Within r2SCAN, Y₂Cu₂Sn in No. 65 is found to have a formation energy of -0.51 eV per atom.

Within r²SCAN+rVV10, La₂Sc₂O in No. 123 is found to have a formation energy of -1.15 eV per atom.

LiSmCu₂P₂ in No. 164 was studied in r2SCAN, where its formation energy equals -0.91 eV per atom.

La₁₅BiMo₈O₄₈ in No. 8 was studied in HSE06, where its formation energy equals -2.85 eV per atom.

Measurements on ZnC2O4 (P21/c) find a formation enthalpy of -984.7 kJ/mol (powder). Within r2SCAN, β-ZnC₂O₄ is found to have a formation energy of -1.33 eV per atom.

Within r²SCAN+rVV10, DyGa in No. 63 is found to have a formation energy of -0.76 eV per atom.

HfTa₂N₄ in No. 12 was studied in r2SCAN, where its formation energy equals -1.45 eV per atom.

Ba₃SrLa₈F₃₂ in No. 8 (no spin) was studied in PBE0, where its formation energy equals -4.27 eV per atom.

Sc2SiS in I41/amd was studied in HSE06, where its formation energy equals -1.40 eV per atom.

Within r2SCAN, Ti₁₆PtSi₃₁ in No. 5 is found to have a formation energy of -0.51 eV per atom.

Zn8Fe4SbO4(PO4)7 in P1 was studied in r²SCAN+U, where its formation energy equals -2.09 eV per atom.

Within r2SCAN, HfPdSi in No. 62 is found to have a formation energy of -0.98 eV per atom.

Within r2SCAN, ZrTiMo in No. 129 is found to have a formation energy of 0.01 eV per atom.

Experiment gives KClO4 (Pnma) a formation enthalpy of -432.75 kJ/mol (298 K). Within r²SCAN+rVV10, KClO4 in Pnma is found to have a formation energy of -0.80 eV per atom.

Within r²SCAN+rVV10, Cu₂HfGa in No. 225 is found to have a formation energy of -0.29 eV per atom.

Within r²SCAN+rVV10, InGa3N4 in Pmn21 is found to have a formation energy of -0.56 eV per atom.